Computed values

Calculations on a niobium dopant on a tungsten site (site 2 of 2) in ordered W0.75Mo0.25O3 in Pmm2 (substitution level 1/6) with rVV10 (remark: doubtful: it includes the strain energy of another functional's geometry) yield a substitution energy of 0.46 eV.

Calculations on a cubic aluminum arsenide(110) slab (film thickness 10.1 Å) with DFT-PBEsol yield an ionization potential of 5.40 eV. In experiments on AlAs (F-43m), the ionisation energy is 6 eV.

With DFT-PBEsol, we obtain for a BaGa2As2(010) slab in P2_1/c (film thickness 4.9 Å) an ionization potential of 3.49 eV.

With DFT-r2SCAN, we obtain for Br substituting for S (site 1 of 3) in SnGeS3Se in P1 (1 in 18) a net spin moment of the cell of 1 μB and a largest spin moment on one atom of 0.158 μB.

Calculations on a delta-AuSn(10-10) slab in P6_3/mmc (film thickness 3.8 Å) with PET-OMat-S (machine-learned potential) yield a surface energy of 0.46 J/m2.

With MACE-MPA-0 (machine-learned potential), we obtain for SrCu2N2 in P2/m (remark: without LO-TO splitting) a highest zone-center phonon of 677 cm-1.

With PBE0@PBE, we obtain for the (11-20) surface of α-LiAlO2 in R-3m (9.8 Å film) an electron affinity of 1.58 eV.

With DFT-PBE, we obtain for ordered Sc0.5In0.5N in P4/mmm a computed smallest direct gap of 0.966 eV.

With PET-MAD-S 1.6 (machine-learned potential), we obtain for dicesium trisulfide in Cmc2_1 a volume of 34.8 Å³/atom. Measurements on Cs2S3 (Cmc21) find a volume of 34.21 Å³/atom (diffraction).

Calculations on the (11-20) surface of Sn2CGe in R3m (7.7 Å film) with PBE+D3(BJ) (remark: doubtful: it includes the strain energy of another functional's geometry) yield a surface energy of 0.73 J/m2.

With rev-vdW-DF2, we obtain for B2 RuAl in Pm-3m a density of states within about 0.4 eV of the Fermi level of 0.732 states/eV per atom.

Calculations on TiTa2Al9 in Fmmm with DFT-PBEsol yield a volume of 15.6 Å³/atom.

With PW91, we obtain for the (11-20) surface of Pb3Ge2Si in P3m1 (9.0 Å film) a surface energy of 0.55 J/m2.

Calculations on the (110) surface of zinc-blende ZnSe in F-43m (7.9 Å film) with DFT-HSE06 yield a computed band gap of 3.14 eV. When bulk ZnSe (zincblende, F-43m) is measured, the band gap is 2.67 eV.

With DFT-PBE, we obtain for a bismuth dopant on a germanium site (next to 4 Ge) in ordered Ge0.4Si0.6 in C2/m (substitution level 1/12) a computed widest gap near the Fermi level of 0.397 eV and a computed gap between filled and empty levels of 0.000 eV.

With DFT-PBEsol, we obtain for a (100) surface slab of Fe4Ni (slab thickness ca. 12 Å, Miller indices {211} in the underlying cubic lattice, Mn substitution at the outermost Fe positions) a work function of 4.53 eV.

Calculations on the (11-20) surface of HfZr in P-6m2 (7.9 Å film) with DFT-PBE (remark: doubtful) yield a density of states within about 0.2 eV of the Fermi level of 0.923 states/eV per atom.

Calculations on a GaAlNAs(11-20) slab in P3m1 (film thickness 3.6 Å) with PBE+D3(BJ) yield an ionization potential of 5.46 eV.

With DFT-PBE, we obtain for a pyrite-type rhodium diselenide(001) slab (film thickness 9.1 Å) a mean distance to the nearest neighbour of 2.481 Å, a distance between the film's outermost nuclei of 7.560 Å and a shortest distance between two atoms of 2.455 Å.

Calculations on Sn3SiGe2 in Imm2 with DFT-PBEsol yield a computed band gap of 0.00 eV.

Calculations on a neutral Sn-on-Se antisite in SnSSe in Imma (24-atom cell) with DFT-PBEsol yield a computed gap between filled and empty levels of 0.000 eV.

Calculations on SrCaScRuO6 in R3 with DFT-PBE yield a largest spin moment on one atom of 1.941 μB and an energy of mixing from Sr2ScRuO6 and Ca2ScRuO6 in the R-3 structure of 7.265 meV/atom.

With DFT-PBE, we obtain for a neutral scandium vacancy in O3-NaScO2 in R-3m (supercell of 28 atoms) a net spin moment of the cell of 3 μB and a largest spin moment on one atom of 0.222 μB.

With DFT-PBEsol, we obtain for LiAgNb2O6 in R3 (remark: doubtful: it includes the strain energy of another functional's geometry) an energy of mixing from AgNbO3 and LiNbO3 in the R-3 structure of 15.41 meV/atom.

With DFT-PBE, we obtain for a neutral nitrogen vacancy (site 4 of 6) in Y2Ga2AlInN6 in P1 (supercell of 36 atoms) a mean outward shift of the defect site's first shell of neighbours of -0.067 Å and a largest shift of a host atom of 0.200 Å.

Calculations on a WAlN2(11-20) slab in P3m1 (film thickness 7.5 Å) with DFT-PBE yield a work function of 3.61 eV.

Calculations on a sheet of MoPtS3Se in Pm (1 layer) with rVV10 yield a magnetic moment of 0.00 μB/atom.

With r2SCAN+rVV10, we obtain for a mercury dopant on an indium site in a sheet of ordered In0.5Ga0.5Se (substitution level 1/8) (remark: doubtful) a work function of 5.55 eV.

With DFT-r2SCAN, we obtain for a MnP-type palladium monogermanide(001) slab (film thickness 12.7 Å) a work function of 4.58 eV.

With DFT-PBEsol, we obtain for the (10-10) surface of Mo3TlTe3 in P63/m (8.2 Å film) a mean distance to the nearest neighbour of 2.802 Å, a distance between the film's outermost nuclei of 5.992 Å and a shortest distance between two atoms of 2.626 Å.

With rev-vdW-DF2, we obtain for ordered FeS0.5Se0.5 in P4mm (remark: without LO-TO splitting) a highest zone-center phonon of 407 cm-1.

Calculations on a potassium(001) slab in Im-3m (film thickness 13.0 Å) with PET-OMat-S (machine-learned potential) yield a surface energy of 0.08 J/m2. Measurements on K (bcc, Im-3m) find a mean surface energy of 0.149 J/m².